Simulation summary

When CdCuGe₂P₄ [I4̄, #82] is calculated with PET-OMat-S (machine-learned potential), the ΔEf is -0.06 eV per atom.
When Sc₃Ni₂Cd [P4/mmm, #123] is calculated with BLYP, the lowest optical-branch frequency at the BZ center (negative for an imaginary mode) is 76.74 cm^-1.
When zinc-blende InP [F-43m] (-0.75% biaxial strain in the (110) plane) is calculated with PET-MAD-S 1.6 (machine-learned potential), the volume per atom is 25.5 A^3/atom. Measurements on unstrained InP (F-43m) find a volume of 25.41 Å³/atom (diffraction).
We ran optB88-vdW on BaMgAl3 [I-4m2] and found that its ΔEf is -0.35 eV per atom.
We ran PBEsol on MgHg₆Te₇ [R3m, #160] and found that its bulk elastic modulus is 41 GPa.
When LiFeSn₂O₆ [R3, #146] is calculated with PBEsol (remark: not the ground state; doubtful), the electron effective mass is 3.65 m0.
We ran r2SCAN on In4AlPAs4 [Imm2] and found that its calculated E_gap is 0.65 eV.
We ran HSE06 on Sr₂Ga₃Al₄Si [P4̄m2, #115] (remark: doubtful: it includes the strain energy of another functional's geometry) and found that its ΔEf is -0.33 eV per atom.